Within r2SCAN, ErAl3C3 [P6_3/mmc, No. 194] (remark: 4f moments left out) is found to have a magnetic moment per atom of 0.00 μB per atom. Dy3Y2Pd2Pb [C2/m, No. 12] was studied in r2SCAN, where its theoretical density equals 8.60 g cm⁻³, its energy relative to the most stable decomposition products equals 112 meV/atom and its DOS at the Fermi level equals 0.83 per eV per atom. The (001) surface of Pt5SbP [P4/mmm] was studied in RPBE, where its H adsorption energy (RPBE) equals -0.49 eV. Within band alignment in G0W0 (on r2SCAN's bands), PbZrSi2O8(10-1) surface [C2/m, No. 12] is found to have an E_vac − E_VBM at the G0W0 level of 9.47 eV and a one-shot GW electron affinity at the most stable facet of 5.93 eV. Within VASP (PBE), the ZrN/HfO2 (1.8 nm)/SiO2 (0.7 nm) stack with 1 Ti in the cap plane, 3 vacancies in the oxygen plane and 4 vacancies in the contact plane is found to have a Vth of 0.0218 V, a base-10 logarithm of the gate leakage current density of -2.69 A/cm², a channel charge Q_ch/q of 10.7 10¹²/cm² and an effective work function φ_eff of 4.23 eV. the Pt/Ir/Pd(111) slab with an applied strain of −1.3% was studied in RPBE, where its lowest swap energy with the first subsurface layer equals 0.30 eV and its dissolution potential (E_diss) equals 1.34 V. V3Zn2Ga2Al5 [I4/mmm, No. 139] was studied in r2SCAN, where its average volume per atom equals 14.4 Å3/atom. Within HSE06, Ag9GaS6 [P213] is found to have a calculated min. direct gap of 1.46 eV. Within the study of doping limits (r2SCAN+rVV10, against HSE06's band edges), BaLu2Te4 [Pnma] is found to have an E_F − E_V at the p-type doping limit of -0.96 eV and an n-type Fermi-level pinning position below the conduction band edge of -0.97 eV. Within r2SCAN, lanthanum(III) fluoride [P6_3/mmc, No. 194] is found to have a magnetic moment per atom of 0.00 μB per atom. ordered Hg0.5Zn0.5O(01-12) surface [R-3m, No. 166] was studied in r2SCAN+rVV10, where its surface energy σ equals 0.58 J/m2. Within r2SCAN, YAl(BO3)2 [R-3, No. 148] is found to have a self-trapped hole (STH) binding energy of 0.95 eV and a depth of the in-gap state of the self-trapped hole of 2.39 eV. Within HSE06, HgSn7F32 [P4/mmm, No. 123] is found to have a calculated bandgap of 1.70 eV. The (10-10) surface of BaTaSe3 [P63/mmc] was studied in PBE, where its work function φ equals 3.25 eV. ScCoNi(101) surface [Imma, No. 74] was studied in RPBE (remark: on (101), nearest to Co), where its RPBE energy barrier for N2 dissociation from the molecularly adsorbed state equals 1.06 eV, its transition-state energy E_TS for dissociative adsorption of N2 with the RPBE functional equals 0.17 eV and its E_ads(dissociated N2, adjacent fragments, RPBE) equals -1.23 eV. RbBiF6 [R-3] was studied in r2SCAN+rVV10, where its formation energy from the elements equals -2.44 eV atom⁻¹. Within PBE, Heusler Ni2ZrGa is found to have a formation energy from the elements of -0.54 eV atom⁻¹. TlScSe2 [P63/mmc] was studied in HSE06+D3, where its magnetic moment per atom equals 0.00 μB per atom. Within PBE, CrB-type tantalum monoboride(130) surface is found to have a surface energy σ of 3.48 J/m2. H in Rh with 100 ppm of Pd impurities (+1.5 GPa, 135 °C) was studied in PBE with harmonic transition-state theory and trapping (remark: positive pressure is hydrostatic tension), where its base-10 logarithm of the apparent diffusion coefficient D_app in m² s⁻¹ equals -12.15 and its log₁₀[Φ/(mol m⁻¹ s⁻¹ Pa^(−1/2))] equals -14.91. Within r2SCAN, δ-yttrium(II) hydride is found to have an average volume per atom of 11.7 Å3/atom. When YH2 (Fm-3m) is measured, the volume is 12.02 Å³/atom (diffraction). Zn-doped (10^19.25 cm⁻³) InP alloyed with 25% GaP and grown at 725 °C with an anion share of 0.7 was studied in VASP (PBEsol with hybrid band edges) (remark: in holes, at the solubility limit), where its doping limit in cm⁻³ (log10) equals 18.11. Pb2BrF3 [P-3m1] was studied in r2SCAN+rVV10, where its average volume per atom equals 18.9 Å3/atom. Ni3Sb3Te [P3m1] was studied in r2SCAN, where its theoretical density equals 8.04 g cm⁻³, its energy relative to the most stable decomposition products equals 29 meV/atom, its atomisation energy per atom equals 3.63 eV atom⁻¹ and its DOS at the Fermi level equals 0.40 per eV per atom.